According to DFT-PBEsol, Sn<sub>3</sub>Si<sub>2</sub>C<sub>3</sub> (Fmm2) has an E<sub>form</sub> of 0.62 eV atom⁻¹.
At the DFT-r2SCAN level, Hf<sub>4</sub>CoAl (I422) (remark: without LO-TO splitting) shows a highest phonon wavenumber at q = 0 (without LO–TO splitting) of 348 1/cm.
At the DFT-PBEsol level, Hg2Mg2STe2Se (Amm2) shows a m<sub>h</sub>* (harmonic average over directions) of 0.155 m_e, a Hill-averaged shear modulus G<sub>H</sub> of 13.42 GPa, an E<sub>VRH</sub> of 36.56 GPa, a Hill-averaged Poisson ratio of 0.362 and a polycrystalline P-wave velocity of 3.290 km s⁻¹.
According to r²SCAN+D3(BJ), Ga<sub>3</sub>Al<sub>3</sub>TeSe<sub>2</sub>S<sub>3</sub> (P31m) (+2% biaxial strain in the (0001) plane) has a strain perpendicular to the (0001) plane of -1.505 %.
At the DFT-r2SCAN level, Al3AsSb2 (P63mc) shows an E<sub>form</sub> of -0.35 eV atom⁻¹.
According to DFT-PBEsol, HfMoV<sub>4</sub> (F-43m) has a volume per atom of 14.7 Å³ per atom.
According to DFT-HSE06, LiHfNO (Pmmn) has a calculated lowest direct bandgap of 3.146 eV.
At the DFT-PBEsol level, In<sub>2</sub>CS (I-42d) shows a lowest optical phonon frequency at Γ (imaginary shown as negative) of 70.82 1/cm.
At the DFT-PBEsol level, La<sub>2</sub>NiZn (Amm2) shows a DOS within ~0.2 eV of E<sub>F</sub> of 1.063 states/eV per atom and an avg. Fermi velocity v<sub>F</sub> of 2.328 10⁵ m/s.
According to PET-OMat-S (machine-learned potential), La<sub>3</sub>Fe<sub>6</sub>SiGe<sub>2</sub> (C2/m) has a Hill-averaged shear modulus G<sub>H</sub> of 36.41 GPa, an E<sub>VRH</sub> of 96.33 GPa, a maximum phonon frequency at Γ (simulation cell) of 387.3 1/cm, a mixing energy relative to LaFe<sub>2</sub>Si and LaFe<sub>2</sub>Ge in the R-3m structure of -0.056 meV per atom, a Hill-averaged Poisson ratio of 0.323 and a polycrystalline P-wave velocity of 4.544 km s⁻¹.
At the DFT-r2SCAN level, KNi<sub>2</sub>Se<sub>2</sub> (I4/mmm) (at 12 GPa) shows a phonon contribution to the basal-plane electrical resistivity at 300 K of 82.51 μΩ-cm, a c-axis electron-phonon resistivity at 300 K of 165.1 μΩ-cm, a λ of 1.057 and an electronic mean free path at T = 300 K of 1.577 nm. In experiments on KNi2Se2 (I4/mmm) at ambient pressure, the resistivity is 350 μΩ cm (polycrystal, 295 K).
According to M06, Li<sub>2</sub>CdGeSe<sub>2</sub>S<sub>2</sub> (P1) has a calculated lowest direct bandgap of 3.852 eV.
At the DFT-r2SCAN level, NaCl (sodium chloride) shows an average κ<sub>L</sub> at 300 K of 6.565 W m-1 K-1 and a direction-averaged lattice contribution to the thermal conductivity at 300 K with every element isotopically pure of 6.718 W m-1 K-1. Measurements on it find a thermal conductivity of 7 W/(m K) (rock salt, 298 K).
According to DFT-r2SCAN, Cs<sub>2</sub>AgRhCl<sub>6</sub> (Fm-3m) (remark: without LO-TO splitting) has a highest phonon wavenumber at q = 0 (without LO–TO splitting) of 296 1/cm.
According to MACE-MPA-0 (machine-learned potential), WAu<sub>5</sub> (P2/m) has a volume per atom of 17.7 Å³ per atom.
According to MACE-MPA-0 (machine-learned potential), Ir3Zn (P-6m2) has a single-crystal elastic constant C44 of 79.09 GPa, a Hill-averaged Poisson ratio of 0.333, a polycrystalline P-wave velocity of 4.870 km s⁻¹, a transverse elastic wave velocity in the polycrystal of 2.435 km s⁻¹ and a θ<sub>D</sub> from elastic constants of 334.4 K.